Simulation summary

According to SevenNet-l3i5 (machine-learned potential), Sn5S4Te (space group I4/m) has a formation energy of -0.36 eV/atom.
According to DFT-PBEsol, YMg3Si2 (space group P6/mmm) (under an applied pressure of 0.5 GPa) has a change in volume of -0.789 %.
At the DFT (LDA) level, RbLaO2 (space group R-3m) shows a density of 5.703 g/cm³, a mean distance to the nearest neighbour of 2.551 Å, a lattice constant a of 3.683 Å, a lattice constant c of 19.07 Å and a mean distance from the Rb site to its 6 nearest neighbours of 2.926 Å. In experiments on RbLaO2 (R-3m), a = 3.739, c = 19.64 Å (diffraction).
According to r²SCAN+D3(BJ), Al4Se3S (space group P3m1) has a mean electron effective mass of 0.49 m_e.
At the DFT-r2SCAN level, VNb3N4 (space group R-3m) shows a density of states within about 0.2 eV of the Fermi level of 0.594 states/eV per atom.
At the PET-OMat-S (machine-learned potential) level, Fe2Te3 (space group P-31c) shows a lowest optical phonon at the zone centre (negative if imaginary) of 50.12 cm⁻¹.
At the r²SCAN+rVV10 level, Ca4BiAs (space group I4mm) (remark: doubtful: it includes the strain energy of another functional's geometry) shows a formation energy of -0.99 eV/atom.
According to DFT-PBEsol, RuVO4 (space group Cmmm) (on the lattice of RuNbO4) has a mean distance to the nearest neighbour of 1.981 Å and a mean distance from the V site to its 6 nearest neighbours of 1.983 Å.